DFT results

1. NbN (space group Fm-3m, No. 225): r2SCAN G 131 GPa, Young's modulus (Y) 347 GPa; vs observed: shear modulus = 165 GPa (Voigt average of elastic constants measured by neutron scattering), Young's modulus = 360 GPa (cubic, 298 K)
2. TlPb<sub>2</sub>SbO<sub>4</sub> (space group Pmn2<sub>1</sub>, No. 31): r2SCAN+rVV10 G 13 GPa, Young's modulus (Y) 33 GPa
3. TiFe<sub>2</sub>Ir<sub>3</sub> (space group P-3m1, No. 164): r2SCAN G 120 GPa, Young's modulus (Y) 309 GPa
4. Li5BeMn2N3S (space group Pc): r2SCAN G 53 GPa, Young's modulus (Y) 128 GPa
5. BeGeO<sub>3</sub> (space group R-3c, No. 167): r2SCAN G 155 GPa, Young's modulus (Y) 385 GPa
6. V<sub>2</sub>Fe<sub>4</sub>BeSi (space group P4/mmm, No. 123): r2SCAN G 172 GPa, Young's modulus (Y) 425 GPa
7. Ni<sub>5</sub>Fe<sub>6</sub>SiO<sub>16</sub> (space group P2/m, No. 10): r2SCAN G 76 GPa, Young's modulus (Y) 203 GPa
8. KCaFeRu<sub>3</sub>P<sub>4</sub> (space group Pmm2, No. 25): r2SCAN G 47 GPa, Young's modulus (Y) 117 GPa
9. Ti2In2N (space group R-3m): r2SCAN G 57 GPa, Young's modulus (Y) 145 GPa
10. V<sub>3</sub>MoO<sub>6</sub> (space group Ia-3, No. 206): r2SCAN+U G 79 GPa, Young's modulus (Y) 212 GPa
11. B<sub>2</sub>O<sub>3</sub> (space group Pbcn, No. 60): r2SCAN G 171 GPa, Young's modulus (Y) 380 GPa; vs observed: B2O3 (amorphous): Young's modulus = 17.4 GPa (293 K); B2O3 (amorphous, glass): shear modulus = 6.7 GPa (ultrasonic)
12. Ni<sub>5</sub>Ga<sub>2</sub>P (space group Pbam, No. 55): r2SCAN G 55 GPa, Young's modulus (Y) 148 GPa
13. Cd<sub>2</sub>Cr<sub>4</sub>TeS<sub>7</sub> (space group R3m, No. 160): r2SCAN G 32 GPa, Young's modulus (Y) 86 GPa
14. Ag<sub>2</sub>TaXeF<sub>11</sub> (space group P1, No. 1): r2SCAN+rVV10 G 10 GPa, Young's modulus (Y) 25 GPa
15. ordered W<sub>0.5</sub>Mo<sub>0.5</sub> (space group Fd-3m, No. 227): r2SCAN G 145 GPa, Young's modulus (Y) 375 GPa
16. ZrTa<sub>4</sub>Mn<sub>5</sub> (space group R-3m, No. 166): r2SCAN G 112 GPa, Young's modulus (Y) 288 GPa
17. NbCrSn<sub>4</sub> (space group F222, No. 22): PBEsol G 54 GPa, Young's modulus (Y) 135 GPa
18. K2Nb4O11 (space group P1): r2SCAN G 58 GPa, Young's modulus (Y) 153 GPa
19. Sc2Fe3Rh (space group R-3m): r2SCAN G 70 GPa, Young's modulus (Y) 178 GPa
20. Rb<sub>2</sub>KZrTeBrF<sub>4</sub> (space group I4mm, No. 107): r2SCAN G 6 GPa, Young's modulus (Y) 17 GPa
21. CoVO<sub>3</sub> (space group P-1, No. 2): r2SCAN+U G 76 GPa, Young's modulus (Y) 200 GPa
22. InOsO<sub>4</sub> (space group I4<sub>1</sub>md, No. 109): r2SCAN G 68 GPa, Young's modulus (Y) 184 GPa
23. IrO3 (space group Fd-3m): r2SCAN G 87 GPa, Young's modulus (Y) 213 GPa
24. Mn<sub>2</sub>AlGe (space group P4/mmm, No. 123): r2SCAN G 70 GPa, Young's modulus (Y) 171 GPa